First-principles data

With r2SCAN+D3(BJ), we obtain for Ti4W4C5 (space group R3m) an electronic density of states near the Fermi level (within about 0.4 eV) of 0.436 states/eV per atom. With LAK, we obtain for Al substituting for Ge in SnGe3Te4 (space group R3m) (1 in 12) (remark: doubtful: it includes the strain energy of another functional's geometry) a substitution energy of 0.14 eV. With r2SCAN+SOC, we obtain for Zr substituting for V in VRh (space group P4/mmm) (1 in 16) an electronic density of states near the Fermi level (within about 0.4 eV) of 1.017 states/eV per atom. With PBEsol, we obtain for the (11-20) surface of Ru3RhCo3 (space group R3m, #160) (6.5 Å slab) a mean NN distance of 2.431 Å, a height difference between the highest and lowest nuclei in the film of 5.222 Å and a shortest interatomic distance of 2.330 Å. Measurements on ZrS (P4/nmm) find a volume of 19.88 Å³/atom (diffraction). Calculations on ZrS (space group I4_1md, #109) with optB88-vdW yield a volume of 18.0 Å³ per atom. With r2SCAN, we obtain for Pb2SnSTeSe (space group Cm, #8) (remark: doubtful: it includes the strain energy of another functional's geometry) an E_mix (ref. Pb2SnSTe2 and Pb2SnSSe2, both P3m1) of 12.00 meV per atom. Calculations on a neutral Li interstitial in Ba2Zr3O8 (space group C2/m) (26-atom cell, from the pure elements) with AM05 (remark: doubtful: it includes the strain energy of another functional's geometry) yield an E_f of 0.99 eV. With HSE06, we obtain for Hf3Zr3FeBi2 (space group P-62m) an elastic stiffness constant C33 of 187.9 GPa, an elastic stiffness constant C44 of 91.58 GPa and a Voigt-Reuss-Hill Poisson ratio ν_VRH of 0.260. Calculations on Zr3Fe2Ir (space group P4/mmm, #123) with PET-OMat-S (machine-learned potential) yield an elastic stiffness constant C44 of 47.78 GPa, a Voigt-Reuss-Hill Poisson ratio ν_VRH of 0.348, a v_L (polycrystal) of 4.845 km/s, a polycrystalline transverse sound velocity of 2.338 km/s and a θ_D from elastic constants of 306.0 K. With LDA, we obtain for a neutral Nb vacancy defect in Ta3NbC2N2 (space group P3m1, #156) (32 atoms per supercell) an electronic density of states near the Fermi level (within about 0.4 eV) of 0.504 states/eV per atom. With r2SCAN, we obtain for a substitutional Mo impurity at the Fe site in FeAuZn (space group P4/nmm, #129) (on 1 of 8 sublattice sites) (remark: doubtful) a cell spin magnetic moment of 19 Bohr magnetons. Calculations on the (100) surface of TaVO5 (space group P4/n, #85) (6.8 Å slab) with HSE06 yield a calculated minimum vertical band gap of 4.345 eV. Calculations on a substitutional Mn impurity at the Cd site in stannite Cu2CdGeSe4 (space group I-42m, #121) (on 1 of 4 sublattice sites) with MS-B86bl yield a cell spin magnetic moment of 4.995 Bohr magnetons and a highest spin magnetic moment among all atomic sites of 4.360 Bohr magnetons. With r2SCAN, we obtain for the (11-20) surface of In3Al2N4As (space group R3m, #160) (3.5 Å slab) a calculated minimum vertical band gap of 1.843 eV. Calculations on ordered Hf0.6Ti0.4N (space group I4/mmm, #139) with PBEsol yield a volume of 10.7 Å³ per atom. Calculations on BaGa2Ge2 (space group P-3m1, #164) with PET-OMAD-S (machine-learned potential) (remark: doubtful: the cell is unstable against strain in DFT) yield an elastic stiffness constant C11 of 80.66 GPa, an elastic stiffness constant C12 of 24.80 GPa, an elastic stiffness constant C13 of 35.89 GPa, an elastic stiffness constant C33 of 75.04 GPa and an elastic stiffness constant C44 of -9.99 GPa.